SevenNet-l3i5 (machine-learned potential) gives CdZnSi2Sb3P [P1] a G_VRH of 18.22 GPa, a Young's modulus (Voigt–Reuss–Hill average) of 48.43 GPa, a largest normal-mode wavenumber at the simulation cell's Brillouin-zone center of 415.8 cm-1, a mixing energy relative to CdZnSi2P4 and CdZnSi2Sb4 in the I-4 structure of 19.32 meV/atom, a ν_VRH of 0.329 and a polycrystalline longitudinal sound velocity of 3.831 km/s.

PET-OMAD-S (machine-learned potential) predicts that Mo3TiC2Sn2 [P3m1] has a G_VRH of 65.22 GPa, a Young's modulus (Voigt–Reuss–Hill average) of 172.4 GPa, an elastic stiffness c11 of 239.8 GPa, an elastic stiffness c12 of 115.1 GPa, an elastic stiffness c13 of 126.3 GPa and an elastic stiffness c33 of 237.5 GPa.

PBEsol+DMFT gives Ti2Au [I4/mmm] a max. long-lived d moment (PM state) of 0.080 μB, a largest equal-time local magnetic moment of any d shell of 1.660 μB and a quasiparticle mass enhancement 1/Z of 1.162.

r2SCAN+rVV10 predicts that CaCoOS [Cmc21] (+4.5% shear strain between [010] and [100]) has a maximum atom-resolved spin moment of 2.240 μB, a strain energy of 4.084 meV/atom and a stress in shear of 1.766 GPa. In experiments on unstrained CaCoOS (P63mc), the ordered moment is 2.72 μB (for Co, 8 K, neutron powder diffraction).